C6H14ClNO5 (P21): theory against experiment

Volume
- calculated, r2SCAN+rVV10: 8.31 Å³/atom
- measured: 8.72 Å³/atom (295 K, diffraction)